First-principles data

Formula; Space group; Theory; Result; experiment
C7H3Cl2NO; P-1, No. 2; hybrid DFT (HSE06); "calculated direct gap Eg^dir 4.16 eV; calculated band gap with SOC 4.03 eV"; -
rhombohedral Cr2S3; R-3, No. 148; hybrid DFT (HSE06); calculated direct gap Eg^dir 1.40 eV; band gap = 0.98 eV (powder, UV-Vis absorption)
AmI5; Cm, No. 8; hybrid DFT (HSE06); calculated direct gap Eg^dir 1.00 eV; -
Rb2CaMnBr6; R-3, No. 148; hybrid DFT (HSE06); calculated direct gap Eg^dir 5.22 eV; -
La3TcO7; Cmcm, No. 63; hybrid DFT (HSE06); calculated direct gap Eg^dir 1.67 eV; -
CsLaFeZr6Cl18; P-31c, No. 163; hybrid DFT (HSE06); "calculated direct gap Eg^dir 2.49 eV; calculated band gap with SOC 2.46 eV"; -
NpSe3; P21/m; hybrid DFT (HSE06); calculated direct gap Eg^dir 1.06 eV; -
Am2SnS5; Pbam, No. 55; hybrid DFT (HSE06); calculated direct gap Eg^dir 0.43 eV; -